Simulation summary

Ba2MgMoO6 (Fm-3m) by r²SCAN+U (remark: without LO-TO splitting) => highest optical phonon frequency at Γ 781 cm⁻¹ [experiment: highest zone-centre phonon = 779 cm⁻¹ (powder, Raman)]
L-SbOF by DFT-HSE06 (remark: without LO-TO splitting) => highest optical phonon frequency at Γ 619 cm⁻¹
orthorhombic YTiRuO6 (Pmn21) by DFT-r2SCAN (remark: without LO-TO splitting) => highest optical phonon frequency at Γ 811 cm⁻¹
monoclinic ordered GaTa0.5Nb1.5O6 (C2/m) by DFT-r2SCAN (remark: without LO-TO splitting) => highest optical phonon frequency at Γ 845 cm⁻¹
triclinic ordered Bi2Zr0.75Ti1.25O7 (P1) by r²SCANh (remark: without LO-TO splitting) => highest optical phonon frequency at Γ 800 cm⁻¹
tetragonal Nb3V5O20 (P4/n) by r²SCAN+U (remark: without LO-TO splitting) => highest optical phonon frequency at Γ 1038 cm⁻¹
BaGeAs8O12F6 (P2/m) by DFT-HSE06 (remark: without LO-TO splitting) => highest optical phonon frequency at Γ 817 cm⁻¹
orthorhombic La2Cu2O5 (Pbam) by r²SCAN+U (remark: without LO-TO splitting) => highest optical phonon frequency at Γ 595 cm⁻¹
monoclinic Zn2Ti3O8 (C2/m) by r²SCANh (remark: without LO-TO splitting) => highest optical phonon frequency at Γ 732 cm⁻¹
rhombohedral CuBe3GaO5 (R3m) by DFT-r2SCAN (remark: without LO-TO splitting) => highest optical phonon frequency at Γ 997 cm⁻¹
AlRe3O12 (R3) by r²SCANh (remark: without LO-TO splitting) => highest optical phonon frequency at Γ 1071 cm⁻¹
monoclinic Be2Ti3O8 (C2/m) by r²SCANh (remark: without LO-TO splitting) => highest optical phonon frequency at Γ 750 cm⁻¹
tetragonal Zn10Si9P16Te4 (I-4) by r²SCANh (remark: without LO-TO splitting) => highest optical phonon frequency at Γ 495 cm⁻¹
CaCrP2O7 (P21/c) by PBEsol+U (remark: without LO-TO splitting) => highest optical phonon frequency at Γ 1237 cm⁻¹
triclinic KTlRe2O8 (P-1) by DFT-r2SCAN (remark: without LO-TO splitting) => highest optical phonon frequency at Γ 992 cm⁻¹
orthorhombic CsRbHfWO3(BO3)2 (Pna21) by DFT-r2SCAN (remark: without LO-TO splitting) => highest optical phonon frequency at Γ 1410 cm⁻¹